tetragonal TaLiN2 [I-42d] by DFT (PBEsol) => G_Hill 43.11 GPa, modulus of elasticity (Hill average) 109.5 GPa, C11 109.4 GPa, C12 43.54 GPa, C13 71.62 GPa
tetragonal TaTiBa2O6 [P4/mmm] by DFT (PBEsol) => volume per atom 13.1 Å3/atom
V6PtGa [Pm-3] by HISS+SOC (remark: doubtful) => DOS within ~0.2 eV of EF 0.569 states/eV per atom
chalcopyrite CuBS2 by DD-RSH-CAM => calculated bandgap 3.16 eV [experiment: band gap = 3.61 eV (powder, UV-Vis diffuse reflectance)]
RhCu2 [P-3m1] by DFT (PBEsol) => resistivity–mean free path product in the basal plane 6.830 10⁻¹⁶ Ω m², ρλ along the c-axis 7.844 10⁻¹⁶ Ω m²
MgBi2Te4 [R-3m] by HSE06+D3 => lowest optical-branch frequency at the BZ center (negative for an imaginary mode) 28.38 cm-1
triclinic GaPS2Se2 [P1] by DFT-LDA => calculated direct band gap 2.192 eV
tetragonal ordered Cd0.75Zn0.25O [I4/mmm] by r2SCAN meta-GGA => calculated density 7.891 g/cc, average nearest-neighbor distance 2.209 Å, lattice constant a 4.628 Å, unit cell dimension c 9.171 Å, ⟨dNN⟩ (Cd site, 6-fold coordination) 2.337 Å
PbLa2SnO6 [R3] by HSE06 hybrid DFT => ΔEf -2.41 eV per atom
Al3Sn [Pm-3m] by PBEsol+D3(BJ) => DOS within ~0.2 eV of EF 0.415 states/eV per atom
Mo3Ir [Pm-3n], -1% uniaxial strain along [111] by r2SCAN meta-GGA => volume per atom 15.3 Å3/atom
orthorhombic In3SbTe2 [Immm] by rev-vdW-DF2 (remark: without LO-TO splitting) => highest Γ-point phonon frequency 120 cm-1
hexagonal AlYAg [P63/mmc], with the lattice vectors of MgYAl by WC => calculated bandgap 0.00 eV
rhombohedral RbS3Br [R3m] by DFT-LDA => ΔEf -0.49 eV per atom
AlScGa [P63/mmc] by DFT-LDA (remark: doubtful: it includes the strain energy of another functional's geometry) => ΔEf -0.43 eV per atom
triclinic ordered Mg0.5Zn0.5SiSb1.5P0.5 [P1], -0.8% [001] uniaxial strain by r2SCAN meta-GGA => E(ε) − E(0) 0.450 meV atom⁻¹, uniaxial stress (+ tensile, − compressive) -0.683 GPa
cubic TiHf3CN3 [Pm-3m] by DFT (PBEsol) => ΔEf -1.66 eV per atom
AgZn3InS5 [P1] by PBEsol+D3(BJ) => calculated bandgap 1.15 eV
trigonal HgCd5Te6 [P31m] by SevenNet-l3i5 (machine-learned potential) => volume per atom 36.5 Å3/atom
CaBi [P63/mmc], +1.6% biaxial strain in the (0001) plane, other dimensions held by r2SCAN meta-GGA => DOS within ~0.2 eV of EF 0.341 states/eV per atom, average band velocity magnitude at EF 7.575 10⁵ m/s, average of the two in-plane principal stresses (tension taken as positive) 1.308 GPa
tetragonal CuBa4NaC2O10 [I-42m], external pressure of 3 GPa by r2SCAN meta-GGA => lowest optical-branch frequency at the BZ center (negative for an imaginary mode) 39.50 cm-1, average electronic part of the relative permittivity 3.549, direction-averaged n(0) 1.884, double refraction (ne − no) -0.064
trigonal Rh2Cu [P-3m1] by vdW-DF2 => DOS within ~0.2 eV of EF 1.480 states/eV per atom, average band velocity magnitude at EF 3.197 10⁵ m/s
monoclinic SnMgNa2Te4 [P2/m] by r2SCAN meta-GGA => calculated density 4.878 g/cc, average nearest-neighbor distance 3.012 Å, lattice constant a 7.390 Å, length of lattice vector b 4.249 Å, unit cell dimension c 7.953 Å, interaxial angle β in the conventional cell 107.5 deg
monoclinic In4Se3S2 [C2/m] by MACE-MPA-0 (machine-learned potential) => ΔEf -0.49 eV per atom